DFT results

ordered Hg₀.₈Zn₀.₂Se in R3m
functional: r2SCANh
magnetic moment: 0.00 μB/atom

Ga1 Ni1 Pu1(112̄1) in P6̄2m
functional: r2SCAN meta-GGA
adsorption energy of O by r2SCAN: -1.96 eV
adsorption energy of C by r2SCAN: 2.36 eV
adsorption energy of C less that of O by r2SCAN: 4.317 eV

F6 Li2 Pt1 in P4₂/mnm
functional: r2SCAN+rVV10
volume: 10.6 Å³/atom
experiment: volume = 10.93 Å³/atom (150 K, diffraction)

AuPb4 in Ccce
functional: r2SCAN meta-GGA
surface energy of the lowest termination of the easiest face: 0.25 J/m²
work function of the lowest termination of the easiest face: 3.67 eV

Sm2Te3 in Immm
functional: HSE06 hybrid DFT
remark: 4f levels left out
computed least direct gap: 1.88 eV
computed band gap with spin-orbit coupling: 0.82 eV
experiment: Sm2Te3 (Pnma): band gap = 0.7 eV

12R-Ba₄CeMn₃O₁₂
functional: r2SCAN meta-GGA
largest atomic moment: 2.42 μB
magnetisation: 0.00 T
lead of parallel spins over the best other order: -46 meV per magnetic atom

Ba1 La2 Mg1 O5(011) in Immm
functional: r2SCAN meta-GGA
surface energy: 0.90 J/m2

Au3 Rh1 Zr2(110) in P4mm
functional: r2SCAN meta-GGA
surface energy: 1.36 J/m2